Computed values

formula, symmetry, expt., method, result
orthorhombic MnO, Pmn21, MnO (Fm-3m): volume 10.97 Å³/atom (diffraction), PBE+U, mean atomic volume 15 A^3/atom
cubic Li3P, Fm-3m, "Li3P (P63/mmc): volume 14.63 Å³/atom (167 K, diffraction)", LAK, mean atomic volume 13 A^3/atom
rhombohedral MgCd3O8, R-3, -, r2SCANh, magnetization M 0.0 μB/atom
orthorhombic MnSr2P2, Cmc21, -, r2SCAN, enthalpy of formation -1.1 eV per atom
BaUO4, Pbcm, -, r2SCAN, mean atomic volume 16 A^3/atom
TiCoH3, Cmcm, -, PBEsol, enthalpy of formation -0.4 eV per atom
triclinic InTlSi2Se6, P1, -, r2SCAN+rVV10, mean atomic volume 27 A^3/atom
Ge2P2S6, P21/c, -, r2SCAN+D4, mean atomic volume 22 A^3/atom